DFT results

MACE-MPA-0 (machine-learned potential) gives AlHfO₆Sr₂ (Fm3̄m) an E_form of -3.14 eV atom⁻¹.
revTPSS predicts that Al₂Y (I4/mmm) has an E_form of -0.27 eV atom⁻¹. When Al2Y (Fd-3m) is measured, the formation enthalpy is -160.4 kJ/mol (Calvet calorimetry).
rVV10 predicts that Bi₃SbSeTe₅ (Cm) has an E_form of -0.22 eV atom⁻¹.
DFT (LDA) predicts that Ga₂Pt₃Sr (P6/mmm) has an E_form of -0.89 eV atom⁻¹.
DFT-PBEsol gives C3Si7 (I-4m2) an E_form of 0.74 eV atom⁻¹.
PET-OMAD-S+D3(BJ) (machine-learned potential) gives ordered SnS₀.₅Se₁.₅ (Pmn2₁) an E_form of -0.42 eV atom⁻¹.
rSCAN predicts that Pt₂SnSrTi (I4̄m2) (remark: doubtful: it includes the strain energy of another functional's geometry) has an E_form of -0.82 eV atom⁻¹.
DFT-PBEsol predicts that Rh3Pt (I4/mmm) has an E_form of -0.02 eV atom⁻¹.